Simulation summary

1. Hf2Au, (110) film, about 9 Å thick: optB88-vdW theoretical band gap 0.00 eV
2. β-InSe in P63/mmc, neutral vacant selenium site (Va_Se), 32-atom cell, In-rich: PBE+D3(BJ) formation energy 1.37 eV
3. trigonal InGaAlAs3 in P3m1: rSCAN theoretical widest gap near the Fermi level 0.567 eV, theoretical gap between filled and empty levels 0.567 eV
4. rhombohedral AlNbCSi in R3m, neutral vacant silicon site (Va_Si), 28-atom cell, from the pure elements: vdW-DF-cx (remark: doubtful: it includes the strain energy of another functional's geometry) formation energy 1.98 eV
5. rhombohedral LaFeO3 in R-3c: PBE largest spin moment on one atom 3.721 μB; vs measured: LaFeO3 (orthorhombic perovskite, Pnma): ordered moment = 4.6 μB (for Fe)
6. BaPbTi2O6 in I4mm: r²SCAN formation energy -3.00 eV per atom
7. rhombohedral LiCrSSe in R3m, neutral lithium interstitial (Li_i), 28-atom cell: PBE net spin moment of the cell 22 μB, largest spin moment on one atom 2.883 μB
8. monoclinic Bi4TeSe2 in C2/m: PBE+D3(BJ) energy of mixing from Bi4Te3 and Bi4Se3 in the R-3m structure 13.34 meV/atom